DFT results

| crystal | symmetry | case | experiment | functional | remark | cell volume per atom [Å^3/atom] |
|---|---|---|---|---|---|---|
| KNa2LaI6 | R3, #146 | biaxial ε∥ = +1%, (0001) plane | - | PET-MAD-S 1.6 (machine-learned potential) | - | 43.4 |
| In5GaAs6 | P31m, #157 | - | - | r²SCAN | - | 27.4 |
| Mg2HgZn2O5 | R3m | - | - | GGA-PBEsol | - | 12.7 |
| CdZn3STe3 | Amm2, #38 | - | - | PET-OMat-S (machine-learned potential) | - | 28.6 |
| Cu2ZnSnSe4 | I-42m | -1.6% uniaxial strain along [110] | unstrained Cu2ZnSnSe4 (I-42m): volume 22.93 Å³/atom (diffraction) | PET-OMAD-S (machine-learned potential) | - | 22.5 |
| RbKBaSrBr6 | R3, #146 | - | - | LDA | doubtful: it relaxed to a cell whose proportions differ from the given one's by over 8% | 35.7 |
| MoN | P-62m | - | MoN (P63mc): volume 10.01 Å³/atom (diffraction) | SevenNet-l3i5 (machine-learned potential) | - | 10.8 |
| In6P3NSb2 | P3m1, #156 | - | - | PET-OMat-S (machine-learned potential) | - | 27.7 |
| RbKS | Pnma, #62 | - | - | HSE12s | - | 32.6 |
| CdAu2Sn | Fm-3m, #225 | - | - | HSE | - | 20.5 |
| GaBNAs | P-6m2, #187 | biaxial ε∥ = +0.5%, (0001) plane | - | rev-vdW-DF2 | - | 16.4 |
| Sr2Ta2O7 | Cmcm, #63 | pressure: 15 GPa | Sr2Ta2O7 (Cmc21) at ambient pressure: volume 13.84 Å³/atom (diffraction) | r²SCAN+SOC | - | 12.6 |
| SrYIr4 | F-43m | - | - | PBEsol+U | - | 18.1 |
| CaCo2O6 | P-31m, #162 | [11-20] axis strained uniaxially by +0.75% | - | GGA-PBEsol | - | 11.1 |
| LaZrAs2 | R-3m, #166 | - | - | r²SCAN+rVV10 | - | 24.1 |
| SiO2 | I41/amd, #141 | - | SiO2 (P3221): volume 12.55 Å³/atom (diffraction) | rigid-ion Morse (force field) | doubtful: it relaxed to a cell whose proportions differ from the given one's by over 8% | 9.0 |
| Ti4CuZn | P4/mmm | - | - | r²SCAN+SOC | - | 15.6 |
| zinc-blende SnGe | - | pressure: 0.5 GPa | - | GFN1-xTB (tight binding) | - | 28.1 |
| CaMgAgAlS4 | I-4, #82 | - | - | LDA | - | 22.8 |
| Ti3Pd2 | I4/mmm | - | - | PET-MAD-S 1.6 (machine-learned potential) | - | 16.0 |
| B2PAs | P-4m2, #115 | pressure: 16 GPa | - | HSE | - | 11.5 |
| V7Cr | I4/mmm, #139 | - | - | LDA | - | 12.3 |
| HfNbSi4C6 | Cm | - | - | GGA-PBEsol | - | 11.7 |
| SnS2 | R-3m, #166 | [1-100] axis strained uniaxially by +1.5% | - | r²SCAN+D3(BJ) | - | 23.2 |